Simulation summary

Ta2SiGe (Pmmm) by TPSS (remark: doubtful: it includes the strain energy of another functional's geometry) -> energy of formation -0.19 eV per atom
merenskyite (palladium ditelluride), at 3 gigapascals by DFT-PBEsol (remark: doubtful) -> mean Fermi velocity 6.621 10⁵ m/s
LiGaTe2 (lithium gallium telluride) (R3m, No. 160) by DFT-PBEsol -> volume 29.1 Å³ per atom
InGaSSe (P-6m2) by PET-OMat-S+D3(BJ) (machine-learned potential) -> energy of formation -0.55 eV per atom
TaNb2W3C5 (Cm, No. 8), (010) in-plane biaxial strain of -2% by DFT-PBE -> density of states within about 0.4 eV of the Fermi level 0.386 states/eV per atom
SnGeBi4Te8, sheet by DFT-PBE -> calculated band gap 0.66 eV
TiSiC2 (P3m1), at 9 GPa by DFT-PBE -> change in volume -4.439 %
orthorhombic yttrium orthoaluminate by DFT-PBEsol -> volume 10.1 Å³ per atom [measured: YAlO3 (P63/mmc): volume = 12.34 Å³/atom (diffraction)]
ZrTaNb4N6 (P3m1, No. 156), (0001) in-plane biaxial strain of +1.5% by DFT-PBEsol -> lattice constant a 3.025 Å, lattice constant c 16.43 Å, density 9.282 g/cm³, mean distance to the nearest neighbour 2.205 Å, shortest distance from Nb to its first shell of neighbours 2.181 Å, longest distance from Nb to its first shell of neighbours 2.234 Å
Al3P2As (P3m1, No. 156) by DFT (LDA) -> mean electron mass 0.32 electron masses
Li3LaBi2 (P-3m1, No. 164) by RPBE -> volume 25.5 Å³ per atom [measured: volume = 24.06 Å³/atom (200 K, diffraction)]
HfZrN2 (P-6m2, No. 187), (0001) in-plane biaxial strain of +1.6% by TPSS -> density of states within about 0.2 eV of the Fermi level 0.242 states/eV per atom
Cu2Ag5In3 (Pm), +3% biaxial strain in the (001) plane by MACE-MPA-0 (machine-learned potential) -> volume 19.8 Å³ per atom
CoNi3CuAl5 (P4mm, No. 99) by revTPSS (remark: doubtful: it includes the strain energy of another functional's geometry) -> energy of formation -0.56 eV per atom
wurtzite ZnS (P63mc), started as wurtzite by PW91 (remark: doubtful: it includes the strain energy of another functional's geometry) -> energy relative to the P63mc (form 1) structure 4.06 meV/atom
half-Heusler VFeSb, at the lattice parameters of NbFeSb by WC -> bulk modulus 117 GPa
ZrSe2, sheet, on the lattice of ZrS2 by optB88-vdW -> electron affinity 5.39 eV
trigonal Te (P3121) by revPBE (remark: doubtful: it relaxed to a cell whose proportions differ from the given one's by over 8%) -> volume 37.4 Å³ per atom [measured: volume = 33.99 Å³/atom (diffraction)]
InTe (Fm-3m), -3.6% biaxial strain in the (001) plane by PBE+D3(BJ) (remark: doubtful) -> mean Fermi velocity 11.08 10⁵ m/s
Hf2GaAl (Cmmm, No. 65), (010) in-plane biaxial strain of +2% by DFT-r2SCAN (remark: doubtful) -> mean Fermi velocity 4.597 10⁵ m/s
ZrW5N6 (P-31m), -1% uniaxial strain along [1-100] by DFT-PBE -> density of states within about 0.4 eV of the Fermi level 0.432 states/eV per atom, energy relative to the unstrained cell 1.306 meV/atom, uniaxial stress, positive in tension -3.975 GPa
NaCl-type cesium bromide, at 2 gigapascals by PET-OMat-S (machine-learned potential) -> volume 44.2 Å³ per atom
BiSb5Te9, sheet, uniaxial Δa/a0 = +0.5%, with a the shortest lattice vector by HSE06@PBE -> electron affinity 4.23 eV
V2Cr2TlO10 (C2/m, No. 12) by PBE+U -> net moment 0.20 μB per atom
Fe6Co2PtNi3 (Pm, No. 6), (001) in-plane biaxial strain of +1.2% by SevenNet-0 (machine-learned potential) -> energy relative to the unstrained cell 1.542 meV/atom, mean in-plane stress, positive in tension 1.719 GPa
TaRhIrCo (Pmmm, No. 47) by PET-OMat-S (machine-learned potential) -> lowest optical phonon at the zone centre (negative if imaginary) 119.8 cm⁻¹
Sc2CaHfO6 (R3) by DFT-HSE06 -> calculated smallest direct gap 6.340 eV
HfTaSi4 (Amm2, No. 38) by DFT-PBEsol -> density 8.513 g/cm³, mean distance to the nearest neighbour 2.542 Å, lattice constant a 3.627 Å, lattice constant b 3.609 Å, lattice constant c 14.06 Å, mean distance from the Hf site to its 10 nearest neighbours 2.756 Å
Sr2MnReO6 (Fm-3m) by rSCAN (remark: doubtful) -> net moment 0.17 μB per atom [measured: Sr2MnReO6 (double perovskite, P21/c): saturation moment per atom = 0.28 μB (4.2 K, at 5 T)]
TaSi (P63/mmc, No. 194), at 3 gigapascals by DFT-r2SCAN (remark: doubtful) -> mean Fermi velocity 4.130 10⁵ m/s
In3GaSb2As2 (R3m) by SevenNet-l3i5 (machine-learned potential) -> shear modulus (Hill average) 16.62 GPa, Young's modulus (Hill average) 43.83 GPa, elastic constant C11 63.41 GPa, elastic constant C12 29.04 GPa, elastic constant C13 26.65 GPa, elastic constant C33 70.19 GPa
Cd2AlIn3O8 (R-3m, No. 166), (0001) in-plane biaxial strain of +2.4% by DFT-PBE (remark: doubtful) -> hole mass (harmonic mean over directions) 1.738 m_e, energy relative to the unstrained cell 11.48 meV/atom